Crystal, Space group, Method, Result, experiment
InNbO4, Cmmm, r2SCAN meta-GGA, Vzz at the In nucleus 9.30 ×10²¹ V/m²; EFG asymmetry parameter η at the In site 0.37; magnitude of the In quadrupole coupling constant 174 MHz; position of the highest-frequency peak in the indium NQR spectrum 28.6 MHz; Vzz at the Nb nucleus -11.5 ×10²¹ V/m²; EFG asymmetry parameter η at the Nb site 1, -
Y4GaGeTe2, P2/m, r2SCAN+rVV10, Vzz at the Ga nucleus -7.26 ×10²¹ V/m²; EFG asymmetry parameter η at the Ga site 0.87; magnitude of the Ga quadrupole coupling constant 30.0 MHz; position of the highest-frequency peak in the gallium NQR spectrum 16.8 MHz; Vzz at the Ge nucleus 3.27 ×10²¹ V/m²; EFG asymmetry parameter η at the Ge site 0.26, -
CoPt15Zn4, P4/mmm, r2SCAN meta-GGA, Vzz at the Co nucleus -2.65 ×10²¹ V/m²; EFG asymmetry parameter η at the Co site 0.00; magnitude of the Co quadrupole coupling constant 27.0 MHz; position of the highest-frequency peak in the cobalt NQR spectrum 5.78 MHz, -
RbSr2IO6, R-3, r2SCAN meta-GGA, Vzz at the O nucleus 13.8 ×10²¹ V/m²; EFG asymmetry parameter η at the O site 0.14; magnitude of the O quadrupole coupling constant 8.56 MHz; position of the highest-frequency peak in the oxygen NQR spectrum 2.56 MHz, -
CuCo2Cl6, C2/c, r2SCAN+U+rVV10, Vzz at the Cu nucleus -14.5 ×10²¹ V/m²; EFG asymmetry parameter η at the Cu site 0.06; magnitude of the Cu quadrupole coupling constant 77.1 MHz; position of the highest-frequency peak in the copper NQR spectrum 38.6 MHz; Vzz at the Co nucleus 2.55 ×10²¹ V/m²; EFG asymmetry parameter η at the Co site 0.21, -
Na6BeO4, P6_3mc, r2SCAN meta-GGA, Vzz at the Be nucleus -0.103 ×10²¹ V/m²; EFG asymmetry parameter η at the Be site 0.00; magnitude of the Be quadrupole coupling constant 0.131 MHz; position of the highest-frequency peak in the beryllium NQR spectrum 0.066 MHz, -
tetragonal NbO(PO4), -, r2SCAN meta-GGA, Vzz at the Nb nucleus 0.87 ×10²¹ V/m²; EFG asymmetry parameter η at the Nb site 0.00; magnitude of the Nb quadrupole coupling constant 6.75 MHz; position of the highest-frequency peak in the niobium NQR spectrum 1.12 MHz; Vzz at the P nucleus 1.28 ×10²¹ V/m²; EFG asymmetry parameter η at the P site 0.00, -
Y2Sc3Sn2, C2/m, r2SCAN meta-GGA, Vzz at the Y nucleus 2.78 ×10²¹ V/m²; EFG asymmetry parameter η at the Y site 0.16; Vzz at the Sn nucleus 6.67 ×10²¹ V/m²; EFG asymmetry parameter η at the Sn site 0.94, -
Rb3PbF6, P2_1/c, r2SCAN meta-GGA, Vzz at the Pb nucleus 3.39 ×10²¹ V/m²; EFG asymmetry parameter η at the Pb site 0.34, -
KHg(CN)2I, Cmcm, r2SCAN+rVV10, Vzz at the N nucleus -8.76 ×10²¹ V/m²; EFG asymmetry parameter η at the N site 0.01; magnitude of the N quadrupole coupling constant 4.33 MHz; position of the highest-frequency peak in the nitrogen NQR spectrum 3.25 MHz; Vzz at the I nucleus -10.9 ×10²¹ V/m²; EFG asymmetry parameter η at the I site 0.51, -
Sr2ZnGe, P2_1/m, r2SCAN meta-GGA, Vzz at the Zn nucleus 11.8 ×10²¹ V/m²; EFG asymmetry parameter η at the Zn site 0.19; magnitude of the Zn quadrupole coupling constant 34.9 MHz; position of the highest-frequency peak in the zinc NQR spectrum 10.4 MHz; Vzz at the Ge nucleus -2.22 ×10²¹ V/m²; EFG asymmetry parameter η at the Ge site 0.26, -
La2Ru2Ir3B4, Fmmm, r2SCAN meta-GGA, Vzz at the La nucleus 21.9 ×10²¹ V/m²; EFG asymmetry parameter η at the La site 0.95; magnitude of the La quadrupole coupling constant 109 MHz; position of the highest-frequency peak in the lanthanum NQR spectrum 21.1 MHz; Vzz at the Ru nucleus 7.17 ×10²¹ V/m²; EFG asymmetry parameter η at the Ru site 0.29, -
Ba3GaO, Pm-3m, r2SCAN+rVV10, Vzz at the Ba nucleus -15.9 ×10²¹ V/m²; EFG asymmetry parameter η at the Ba site 0.00; magnitude of the Ba quadrupole coupling constant 90.9 MHz; position of the highest-frequency peak in the barium NQR spectrum 45.5 MHz; Vzz at the Ga nucleus 0.00 ×10²¹ V/m²; Vzz at the O nucleus 0.00 ×10²¹ V/m², -
Sb2Po2Se, R-3m, r2SCAN+rVV10, Vzz at the Sb nucleus -0.28 ×10²¹ V/m²; EFG asymmetry parameter η at the Sb site 0.00; magnitude of the Sb quadrupole coupling constant 3.67 MHz; position of the highest-frequency peak in the antimony NQR spectrum 1.10 MHz; Vzz at the Po nucleus 6.98 ×10²¹ V/m²; EFG asymmetry parameter η at the Po site 0.00, -
Rb4TlSbCl12, P4/mmm, r2SCAN+rVV10, Vzz at the Sb nucleus -0.89 ×10²¹ V/m²; EFG asymmetry parameter η at the Sb site 0.00; magnitude of the Sb quadrupole coupling constant 11.7 MHz; position of the highest-frequency peak in the antimony NQR spectrum 3.50 MHz, -
ZrTaMo2, Imm2, r2SCAN meta-GGA, Vzz at the Zr nucleus 3.65 ×10²¹ V/m²; EFG asymmetry parameter η at the Zr site 0.40; magnitude of the Zr quadrupole coupling constant 15.5 MHz; position of the highest-frequency peak in the zirconium NQR spectrum 4.53 MHz; Vzz at the Ta nucleus 7.54 ×10²¹ V/m²; EFG asymmetry parameter η at the Ta site 0.52, -
In2NCl2, C2/m, r2SCAN+rVV10, Vzz at the N nucleus -11.0 ×10²¹ V/m²; EFG asymmetry parameter η at the N site 0.02; magnitude of the N quadrupole coupling constant 5.46 MHz; position of the highest-frequency peak in the nitrogen NQR spectrum 4.12 MHz, -
SrAg4In, F-43m, r2SCAN meta-GGA, Vzz at the Sr nucleus 0.00 ×10²¹ V/m²; Vzz at the Ag nucleus -8.32 ×10²¹ V/m²; EFG asymmetry parameter η at the Ag site 0.00; Vzz at the In nucleus 0.00 ×10²¹ V/m², -
KNaEuNbO5, P4/nmm, r2SCAN meta-GGA, Vzz at the K nucleus 2.08 ×10²¹ V/m²; EFG asymmetry parameter η at the K site 0.00; magnitude of the K quadrupole coupling constant 3.03 MHz; position of the highest-frequency peak in the potassium NQR spectrum 1.51 MHz; Vzz at the Na nucleus 0.77 ×10²¹ V/m²; EFG asymmetry parameter η at the Na site 0.00, -
Y2O2Te, P6_3/mmc, r2SCAN meta-GGA, Vzz at the Te nucleus 15.2 ×10²¹ V/m²; EFG asymmetry parameter η at the Te site 0.00, -
CaY2As2, P4/mbm, r2SCAN meta-GGA, Vzz at the Ca nucleus -1.30 ×10²¹ V/m²; EFG asymmetry parameter η at the Ca site 0.00; magnitude of the Ca quadrupole coupling constant 1.29 MHz; position of the highest-frequency peak in the calcium NQR spectrum 0.276 MHz; Vzz at the Y nucleus -4.57 ×10²¹ V/m²; EFG asymmetry parameter η at the Y site 0.90, -
Cs3LiTh3Te8, R-3m, r2SCAN+rVV10, Vzz at the Cs nucleus -8.10 ×10²¹ V/m²; EFG asymmetry parameter η at the Cs site 0.77; magnitude of the Cs quadrupole coupling constant 0.671 MHz; position of the highest-frequency peak in the cesium NQR spectrum 0.135 MHz; Vzz at the Li nucleus 0.01 ×10²¹ V/m²; EFG asymmetry parameter η at the Li site 0.00, -
PaNF, R-3m, r2SCAN meta-GGA, Vzz at the N nucleus -0.124 ×10²¹ V/m²; EFG asymmetry parameter η at the N site 0.00; magnitude of the N quadrupole coupling constant 0.061 MHz; position of the highest-frequency peak in the nitrogen NQR spectrum 0.046 MHz; Vzz at the F nucleus 1.24 ×10²¹ V/m²; EFG asymmetry parameter η at the F site 0.00, -
SbNS2F6, C2/m, r2SCAN+rVV10, Vzz at the Sb nucleus -1.03 ×10²¹ V/m²; EFG asymmetry parameter η at the Sb site 0.53; magnitude of the Sb quadrupole coupling constant 13.5 MHz; position of the highest-frequency peak in the antimony NQR spectrum 3.87 MHz; Vzz at the N nucleus -0.61 ×10²¹ V/m²; EFG asymmetry parameter η at the N site 0.14, -
Er2Pd2In, P4/mbm, r2SCAN meta-GGA, Vzz at the Pd nucleus 12.1 ×10²¹ V/m²; EFG asymmetry parameter η at the Pd site 0.23; magnitude of the Pd quadrupole coupling constant 194 MHz; position of the highest-frequency peak in the palladium NQR spectrum 57.5 MHz; Vzz at the In nucleus 9.53 ×10²¹ V/m²; EFG asymmetry parameter η at the In site 0.00, -
La2RhIrB2N2, P-4m2, r2SCAN meta-GGA, Vzz at the La nucleus -9.75 ×10²¹ V/m²; EFG asymmetry parameter η at the La site 0.09; magnitude of the La quadrupole coupling constant 48.6 MHz; position of the highest-frequency peak in the lanthanum NQR spectrum 10.4 MHz; Vzz at the Rh nucleus 21.6 ×10²¹ V/m²; EFG asymmetry parameter η at the Rh site 0.00, -
SnGeAsP, P3m1, r2SCAN+rVV10, Vzz at the As nucleus -3.08 ×10²¹ V/m²; EFG asymmetry parameter η at the As site 0.00; magnitude of the As quadrupole coupling constant 23.1 MHz; position of the highest-frequency peak in the arsenic NQR spectrum 11.6 MHz; Vzz at the P nucleus 3.12 ×10²¹ V/m²; EFG asymmetry parameter η at the P site 0.00, -
CsZr2(PO4)3, R-3c, r2SCAN meta-GGA, Vzz at the Cs nucleus -11.2 ×10²¹ V/m²; EFG asymmetry parameter η at the Cs site 0.00; magnitude of the Cs quadrupole coupling constant 0.930 MHz; position of the highest-frequency peak in the cesium NQR spectrum 0.199 MHz; Vzz at the Zr nucleus -3.22 ×10²¹ V/m²; EFG asymmetry parameter η at the Zr site 0.00, -
perovskite CaTiO3, Pnma, r2SCAN meta-GGA, Vzz at the Ca nucleus -2.02 ×10²¹ V/m²; EFG asymmetry parameter η at the Ca site 0.45; magnitude of the Ca quadrupole coupling constant 1.99 MHz; position of the highest-frequency peak in the calcium NQR spectrum 0.418 MHz; Vzz at the Ti nucleus -0.55 ×10²¹ V/m²; EFG asymmetry parameter η at the Ti site 0.82, "field gradient asymmetry = 0.75 (for Ca, by solid-state nuclear magnetic resonance, on a powder), quadrupole coupling = 2.09 MHz (for Ca, for ⁴³Ca, by solid-state nuclear magnetic resonance, on a powder)"
NaTlIn2Br4, P2/m, r2SCAN+rVV10, Vzz at the Na nucleus 0.101 ×10²¹ V/m²; EFG asymmetry parameter η at the Na site 0.19; magnitude of the Na quadrupole coupling constant 0.253 MHz; position of the highest-frequency peak in the sodium NQR spectrum 0.127 MHz; Vzz at the Tl nucleus -3.32 ×10²¹ V/m²; EFG asymmetry parameter η at the Tl site 0.41, -
AcScMoO6, P312, r2SCAN meta-GGA, Vzz at the Mo nucleus -0.74 ×10²¹ V/m²; EFG asymmetry parameter η at the Mo site 0.00; magnitude of the Mo quadrupole coupling constant 0.392 MHz; position of the highest-frequency peak in the molybdenum NQR spectrum 0.118 MHz; Vzz at the O nucleus -1.59 ×10²¹ V/m²; EFG asymmetry parameter η at the O site 0.93, -
La7AsS5, Cmcm, r2SCAN+rVV10, Vzz at the As nucleus 6.25 ×10²¹ V/m²; EFG asymmetry parameter η at the As site 0.70; magnitude of the As quadrupole coupling constant 47.0 MHz; position of the highest-frequency peak in the arsenic NQR spectrum 25.4 MHz, -